Compound & Symmetry & Case & Functional & Theoretical electronic band gap [eV] & experiment \\
\hline
intermetallic MnRu$_2$Li & R$\bar{3}$m & pressure: 3 GPa & TASK & 0.00 & - \\
UAsSe & I4/mmm & - & HSE06 & 0.00 & UAsSe (PbFCl type, P4/nmm): band gap = 0 eV (metallic, no gap) \\
intermetallic CoFe & C2/m & - & optB86b-vdW+SOC & 0.00 & CoFe (phase not stated): band gap = 0 eV (metallic, no gap) \\
ordered Cd$_{0.25}$Zn$_{0.75}$S & I$\bar{4}$2m & - & HSE06 & 2.90 & Cd0.25Zn0.75S (alloy, P63mc): band gap = 3.2 eV (film, optical absorption) \\
RuAg3Co2 & P3m1 & - & PBEsol+DMFT & 0.00 & - \\
intermetallic VIr & Pm$\bar{3}$m & - & r²SCAN+SOC & 0.00 & - \\
C$_4$H$_6$N$_4$O$_4$ & R$\bar{3}$ & pressure: 6 GPa & PBEsol+D3 & 2.24 & - \\
molybdenum aluminum nitride (Mo$_2$AlN) & P6$_3$/mmc & (11$\bar{2}$0) biaxial strain, ε = +2% & WC & 0.00 & - \\
Mg2HfBiO6 & R3, No. 146 & - & PBEsol & 0.00 & - \\
ordered Zr$_{1.5}$Ti$_{0.5}$CPb & P3m1 & - & SOGGA11 & 0.00 & - \\
cesium potassium titanium fluoride (Cs$_2$KTiF$_6$) & Fm$\bar{3}$m & (111) biaxial strain, ε = -2.25% & optB86b-vdW+SOC & 0.00 & - \\
Zr2W2N3 & C2/m & +0.8% uniaxial strain along [100] & HSE06 & 0.00 & - \\